Simulation summary

| Crystal | Symmetry | System | Method | Remark | Result | experiment |
|---|---|---|---|---|---|---|
| AlGa3N3P | R3m | Cm atomic arrangement with 50% mixed pairs | DFT-PBEsol | - | energy difference ΔE with respect to the R3m ordered configuration 0.001 meV/atom | - |
| Ge7Si | P-4m2 | - | DFT (LDA) | - | cell volume per atom 22.2 Å^3/atom | - |
| CdGeTeO6 | P-31c | - | MACE-MPA-0 (machine-learned potential) | - | transverse acoustic velocity v_T in polycrystalline form 2.911 km s⁻¹; θ_D^el 417.8 K | - |
| AlInIr2Ti2Mg2 | P-4m2 | (001)-plane biaxial strain: -0.5% | MACE-MPA-0 (machine-learned potential) | - | cell volume per atom 16.1 Å^3/atom | - |
| Ni5Fe2Mo | I4/mmm | - | rev-vdW-DF2 | doubtful | calculated VBM–CBM gap 0.00 eV | - |
| Zn6Au2CoTa3 | Cmmm | - | DFT-r2SCAN | not the ground state | cell volume per atom 15.2 Å^3/atom | - |
| NiPt5Fe4 | P4/mmm | under 1.5 GPa pressure | PET-OMat-S (machine-learned potential) | - | cell volume per atom 13.7 Å^3/atom | - |
| CdAg2GeS2Se2 | Fmm2 | - | DFT-PBEsol | - | lowest zone-center optical phonon frequency (negative if imaginary) 27.73 cm⁻¹ | - |
| C6H8Cl4Hg2N2 | P-1 | - | PET-MAD-S 1.6+D3(BJ) (machine-learned potential) | - | ΔH_f -0.30 eV/atom | - |
| MoW2Se3STe2 | P1 | P1 atomic arrangement with 46% mixed pairs | PET-OMat-S+D3(BJ) (machine-learned potential) | - | ΔH_f -0.49 eV/atom | - |
| AgW4 | I4/m | - | EAM (force field) | - | lowest zone-center optical phonon frequency (negative if imaginary) 121.8 cm⁻¹ | - |
| In2CuAg2Ni | P3m1 | (0001) biaxial strain, ε_∥ = -4.5%, ε_⊥ = 0 | MACE-MPA-0 (machine-learned potential) | - | strain energy 58.23 meV/atom; average in-plane stress (σ_xx + σ_yy)/2 (tensile > 0) -14.09 GPa | - |
| CaPb2S3 | P-3m1 | on the lattice of CaSn2S3 | HISS | - | elastic modulus C33 110.2 GPa; elastic modulus C44 57.05 GPa; ν_VRH 0.274; longitudinal wave speed c_L in a polycrystal 4.466 km s⁻¹; transverse acoustic velocity v_T in polycrystalline form 2.491 km s⁻¹; θ_D^el 284.9 K | - |
| SnCuAg2 | P4/mmm | - | DFT-PBEsol | - | elastic modulus C13 88.53 GPa; elastic modulus C33 142.3 GPa; elastic modulus C44 31.93 GPa; ν_VRH 0.377; longitudinal wave speed c_L in a polycrystal 3.876 km s⁻¹; transverse acoustic velocity v_T in polycrystalline form 1.722 km s⁻¹ | - |
| PdBaS3 | P63/mmc | - | MACE-MPA-0 (machine-learned potential) | - | cell volume per atom 23.0 Å^3/atom | - |
| Li2NbVTe4 | P-6m2 | - | r2SCAN0 | doubtful: differences from other cells or methods may come from unequal k-meshes, smearings or other settings | calculated VBM–CBM gap 1.35 eV | - |
| SnInNi3S2 | R-3m | (0001)-plane biaxial strain: -0.75% | PBEsol+DMFT | - | calculated VBM–CBM gap 0.00 eV | - |
| TiNaK2OF5 | I4mm | - | DFT-r2SCAN | - | ΔH_f -3.33 eV/atom | - |
| Ge3SSe2Te3 | P3m1 | - | DFT (LDA) | - | cell volume per atom 23.4 Å^3/atom | - |
| GaInCuAgSe4 | I-4 | - | SOGGA | - | ΔH_f -0.38 eV/atom | - |
| SbGaBr6 | R-3 | - | SevenNet-0 (machine-learned potential) | without LO-TO splitting | highest optical phonon frequency at Γ 166 cm⁻¹ | - |
| C3H6N2S | P21/c | - | r2SCAN+D3(BJ) | - | unit-cell parameter a 5.870 Å; lattice parameter b 14.66 Å; c-axis lattice parameter 10.91 Å; crystallographic density D_x 1.536 g/cm³; mean nearest-neighbour distance 1.163 Å; cell angle beta (conventional cell) 109.8 degrees | a = 5.898 Å (single crystal, 120 K, single-crystal X-ray diffraction, on the paper's own axes) |
| Cu2YMg | P63/mmc | - | DFT-PBEsol | - | DOS within ~0.2 eV of E_F 0.744 states/eV per atom | - |
| Sr2TeSe2 | I4/mmm | - | rMS-RPBEl | - | hole effective mass m_h* harmonically averaged over directions 0.639 m0 | - |